DFT results

crystal, symmetry, system, method, enthalpy of formation [eV per atom], measured
orthorhombic Pd5Au2O8, "Immm, no. 71", -, r²SCAN, -0.4, -
FeSb2, Pnnm, no spin, r²SCAN, 0.1, FeSb2 (Pnnm): formation enthalpy -15.1 kJ/mol (298 K)
Li3Nb3MoRu4Ge4, R3m, -, HSE, -0.5, -
Ba2AuSn16, Fd-3m, -, r²SCAN, -0.2, -
orthorhombic Ba2PtO3, "Immm, no. 71", -, r²SCAN, -2.2, -
monoclinic CaWO4, "P2/c, no. 13", -, r²SCAN, -2.8, "CaWO4 (tetragonal, I41/a): formation enthalpy -1640.2 kJ/mol (298 K)"
LiIn3AlGeSb3, Cm, -, r²SCAN, -0.3, -
cubic PtGa, "P213, no. 198", -, r²SCAN, -0.7, "formation enthalpy -114.6 kJ/mol (298 K, direct synthesis calorimetry)"
tetragonal TlSrHfTaO6, "P4/nmm, no. 129", -, r²SCAN, -3.1, -
Mo4BP3, P63/mmc, -, GGA-PBEsol, -0.6, -
monoclinic K2Cu2(SeO3)3, "C2/m, no. 12", -, r²SCAN+U, -1.2, -
tetragonal Ag2HgSnS4, "I-42m, no. 121", -, r²SCAN+rVV10, -0.3, -
rhombohedral Ti2Ir4BeZn, "R-3m, no. 166", -, r²SCAN, -0.8, -
tetragonal Y2CoAl8, "P4/mmm, no. 123", -, r²SCAN, -0.4, -
In4Ge4O13F, Imm2, no spin, r²SCAN, -1.8, -
CaBeSi, P63/mmc, -, r²SCAN, -0.4, -